Computed values

Within PET-OMat-S (machine-learned potential), half-Heusler BiDyPt (biaxial ε<sub>∥</sub> = +0.5%, (001) plane) is found to have a volume per atom of 25.7 Å^3/atom.
As measured, In (I4/mmm) has a volume of 25.49 Å³/atom (diffraction). indium [Im-3m, no. 229] was studied in PBEsol, where its volume per atom equals 25.8 Å^3/atom.
Within PBE, Al<sub>2</sub>InO<sub>6</sub>Sc [P2<sub>1</sub>/c, no. 14] (biaxial ε<sub>∥</sub> = +0.5%, (001) plane) (remark: without LO-TO splitting) is found to have a highest Γ-point phonon frequency of 766 cm-1.
Co<sub>4</sub>Fe<sub>7</sub>Pd<sub>3</sub> [P4/mmm, no. 123] (at the lattice parameters of Fe<sub>7</sub>Co<sub>4</sub>Ni<sub>3</sub>) was studied in r2SCAN, where its average DOS within approximately ±0.4 eV of the Fermi level equals 0.534 states/eV per atom, its spin polarisation in the vicinity of the Fermi level equals -56.34 % and its maximum site-projected spin moment equals 3.210 μB.
B<sub>2</sub>CrO<sub>6</sub>Sn [P-1, no. 2] was studied in r2SCAN, where its net spin moment equals 0.00 μB per atom.
Cr<sub>3</sub>FeS<sub>8</sub> [R-3, no. 148] was studied in MACE-MPA-0 (machine-learned potential), where its lowest ω<sub>opt</sub>(Γ) (< 0 if imaginary) equals 156.0 cm-1.
Within PBE, MoTaS2Se2 [P-6m2] (on the lattice of MoReS2Se2) is found to have a DOS at the Fermi level of 0.469 states/eV per atom.
Within PW91, CoFeNiPt [Pmmm, no. 47] is found to have an average DOS within approximately ±0.2 eV of the Fermi level of 0.693 states/eV per atom, a mean Fermi velocity ⟨v<sub>F</sub>⟩ of 3.436 10⁵ m/s, a spin polarisation in the vicinity of the Fermi level of -47.06 % and a maximum site-projected spin moment of 2.932 μB.
Within PBE, CuIr<sub>2</sub> [I4/mcm, no. 140] (biaxial ε<sub>∥</sub> = +1%, (001) plane) is found to have an average DOS within approximately ±0.2 eV of the Fermi level of 1.290 states/eV per atom.
Br<sub>5</sub>CoCs<sub>3</sub> [I4/mcm, no. 140] (+2% (001) biaxial strain, out-of-plane dimension fixed) was studied in rSCAN, where its net spin moment equals 0.33 μB per atom.
ordered MgSn<sub>0.5</sub>Si<sub>0.5</sub>N<sub>2</sub> [I-4, no. 82] (under uniaxial strain of +1.6% in the [001] direction) was studied in PET-OMAD-S+D3(BJ) (machine-learned potential), where its volume per atom equals 12.0 Å^3/atom.
ordered Sn<sub>0.2</sub>Si<sub>0.8</sub>C [R3m, no. 160] (biaxial ε<sub>∥</sub> = +1%, (10-10) plane) was studied in LDA, where its strain energy per atom equals 3.334 meV/atom and its average in-plane stress (σ<sub>xx</sub> + σ<sub>yy</sub>)/2 (tensile > 0) equals 4.774 GPa.
InN<sub>4</sub>Sc<sub>2</sub>Y [P2/m, no. 10] was studied in PBEsol, where its Debye temperature from elastic constants equals 658.4 K.
Experimentally, BaRuO3 (Pm-3m) has a = 4.006 Å (powder X-ray diffraction). cubic perovskite barium ruthenate was studied in PBE, where its density equals 7.118 g cm⁻³, its average nearest-neighbor distance equals 2.197 Å, its cell length a equals 4.058 Å and its mean distance between the barium site and the 12 closest atoms equals 2.869 Å.
Within PBEsol, HgPb<sub>3</sub>S<sub>3</sub>Se [Pm, no. 6] is found to have a volume per atom of 30.6 Å^3/atom.
Within PBEsol, thortveitite-type yttrium disilicate (biaxial ε<sub>∥</sub> = -1.5%, (001) plane) is found to have a reciprocal of the direction-averaged inverse hole effective mass of 2.696 mₑ, a strain energy per atom of 3.896 meV/atom and an average in-plane stress (σ<sub>xx</sub> + σ<sub>yy</sub>)/2 (tensile > 0) of -3.174 GPa.
Within PBE, Nd2Fe2Al [Cmce] is found to have a formation energy from the elements of -0.05 eV atom⁻¹.
ordered NaCl<sub>0.8</sub>Br<sub>0.2</sub> [I4/mmm, no. 139] was studied in PET-OMat-S (machine-learned potential), where its bulk modulus K equals 22 GPa.
CaGeO<sub>6</sub>ScSr [F-43m, no. 216] was studied in MACE-MPA-0 (machine-learned potential), where its volume per atom equals 12.6 Å^3/atom.
ordered Ti<sub>1.5</sub>Zr<sub>0.5</sub>NbN<sub>3</sub> [P3m1, no. 156] (8 GPa) was studied in r2SCAN, where its cell length a equals 3.043 Å, its lattice parameter c equals 15.10 Å, its density equals 6.921 g cm⁻³, its average nearest-neighbor distance equals 2.138 Å, its minimum distance from Ti to its nearest neighbors equals 2.097 Å and its longest Ti–X distance (X = first-shell neighbor) equals 2.139 Å.
Within PBEsol, ordered Sn<sub>0.125</sub>Si<sub>0.875</sub>C [P3m1, no. 156] is found to have a calculated band gap of 0.80 eV.
Within PBE, ordered Si<sub>0.75</sub>Sn<sub>0.25</sub> [P-4m2, no. 115] (biaxial ε<sub>∥</sub> = -0.8%, (001) plane) is found to have a calculated band gap of 0.15 eV.
Within MACE-MPA-0 (machine-learned potential), AlO<sub>3</sub>Ru [Pm-3m, no. 221] (remark: not the ground state) is found to have a volume per atom of 9.8 Å^3/atom.
Si<sub>4</sub>TaTi<sub>3</sub> [Pmmm, no. 47] was studied in WC, where its average DOS within approximately ±0.2 eV of the Fermi level equals 0.578 states/eV per atom.